DFT-PBEsol run on NbW2MoSi8 in Cmmm, +1.5% biaxial strain in the (100) plane finished: volume = 14 Å³ per atom
DFT-r2SCAN run on Zn3InAlO6 in R3m finished: mean electron effective mass = 0.23 electron masses
PBE0 run on AsIn₂P in P-4m2, (110) biaxial strain, ε = -0.8% finished: theoretical band gap = 1.4 eV
SevenNet-0 (machine-learned potential) run on HfMo₂N₄Zr in Pmm2, +2% biaxial strain parallel to (001), zero out-of-plane strain finished: energy relative to the unstrained cell = 17.30 meV/atom, mean in-plane stress, positive in tension = 11.84 GPa
rev-vdW-DF2 run on H₂O₃Si₂ in R-3 finished: volume = 12 Å³ per atom [experiment: volume 12.80 Å³/atom (29 K, diffraction)]
PBE+D3 run on Ga₂In₄SSe₅, nanosheet, in-plane strain: -1.5%, biaxial (remark: doubtful) finished: ionization potential = 5.9 eV
DFT-PBEsol run on Br₄Cs₆O in R-3c, (10-10) biaxial strain, ε = -0.75% finished: theoretical smallest direct gap = 2.009 eV
DFT (LDA) run on CdS₂Se₂Sn₃ in R-3m, (0001) biaxial strain, ε = -0.5% finished: theoretical band gap = 0.0 eV
EAM (force field) run on Al₃CuPt in P3m1, (0001) biaxial strain, ε = +2% finished: energy relative to the unstrained cell = 5.424 meV/atom, mean in-plane stress, positive in tension = 2.627 GPa
DFT-r2SCAN run on Au₂CoNiSn₄ in P2/m, (100) biaxial strain, ε = +1% finished: density of states within about 0.2 eV of the Fermi level = 0.461 states/eV per atom, energy relative to the unstrained cell = 2.189 meV/atom, mean in-plane stress, positive in tension = 1.863 GPa
DFT-PBE run on Sn2SbTaO6 in P4/mmm, at 8 GPa finished: lattice constant a = 4.074 Å, lattice constant c = 8.204 Å, density = 7.756 g/cm³, mean distance to the nearest neighbour = 2.183 Å, mean distance from the Sn site to its 12 nearest neighbours = 2.888 Å
DFT-r2SCAN run on La₂MnS₆Ti in Fm-3m finished: density of states within about 0.2 eV of the Fermi level = 0.204 states/eV per atom, spin polarisation near the Fermi level = 1.38 %, largest spin moment on one atom = 3.892 μB